BaAgAuS2 (barium silver gold sulfide) (space group Cmme) by HSE → formation energy -1.00 eV/atom
Na2Ga2S3Se (space group R3m) by r²SCAN (remark: doubtful: it includes the strain energy of another functional's geometry) → formation energy -0.30 eV/atom
TiRuCN (space group I-4m2) by HSE (remark: doubtful: it includes the strain energy of another functional's geometry) → formation energy -0.33 eV/atom
Au-In-Ag compound AuInAg2 (space group P4/mmm) by rSCAN (remark: doubtful: it includes the strain energy of another functional's geometry) → formation energy -0.03 eV/atom
Ta-W compound Ta2W (space group I4/mmm) by RPA@r2SCAN → formation energy -0.06 eV/atom
InGa2N2Sb (space group Cm) by SG4 → formation energy 0.02 eV/atom
KCO2H (space group Cmcm) by SevenNet-0 (machine-learned potential) → formation energy -1.36 eV/atom; vs experiment: formation enthalpy -679.7 kJ/mol (298.15 K, critically evaluated thermochemical data)
KYO2 (potassium yttrium oxide) (space group P63/mmc) by RPA@r2SCAN → formation energy -3.06 eV/atom
BeCd3HgTe5 (beryllium cadmium mercury telluride) (space group P1) by PET-OMat-S (machine-learned potential) → formation energy -0.37 eV/atom
CsTl2I3 (space group P-3m1) by DFT-LDA → formation energy -1.37 eV/atom
Rh-Cu-Al compound RhCu2Al4 (space group Cmmm) by HSE → formation energy -0.58 eV/atom
CuHg2GaS4 (space group I-42m) by BLYP → formation energy -0.45 eV/atom
RbRhSe2 (rubidium rhodium selenide) (space group R3m) by GGA-PBEsol → formation energy -0.71 eV/atom
CaPdP2O6 (space group R3) by GGA-PBEsol → formation energy -1.90 eV/atom
Pb2PtS6 (space group C2/m) by OFR2 (remark: doubtful: it includes the strain energy of another functional's geometry) → formation energy -0.24 eV/atom
Mo-Zn compound MoZn2 (space group R-3m) by PET-MAD-S 1.6 (machine-learned potential) → formation energy 0.13 eV/atom
Pd5Ge (palladium germanide) (space group C2/m) by BEEF-vdW → formation energy -0.27 eV/atom
C49 TiSi2 by RPA@r2SCAN → formation energy -0.47 eV/atom; vs experiment: TiSi2 (Fddd): formation enthalpy -170.9 kJ/mol (powder, high-temperature calorimetry)
Zr3VN4 (zirconium vanadium nitride) (space group Pmm2) by SevenNet-0 (machine-learned potential) → formation energy -1.40 eV/atom
SrCa2Cd3O6 (space group C2/m) by r²SCAN → formation energy -2.20 eV/atom
Ta-Au compound TaAu3 (space group P-6m2) by optB88-vdW (remark: doubtful: it includes the strain energy of another functional's geometry) → formation energy -0.04 eV/atom
LaCuIn (space group P63/mmc) by GGA-PBEsol → formation energy -0.32 eV/atom
NaPtPO4 (space group I4/mcm) by r2SCAN+D3(BJ)-ATM → formation energy -1.73 eV/atom
Cs2Li2SnO4 (space group C2/m) by HSE (remark: doubtful: it includes the strain energy of another functional's geometry) → formation energy -1.60 eV/atom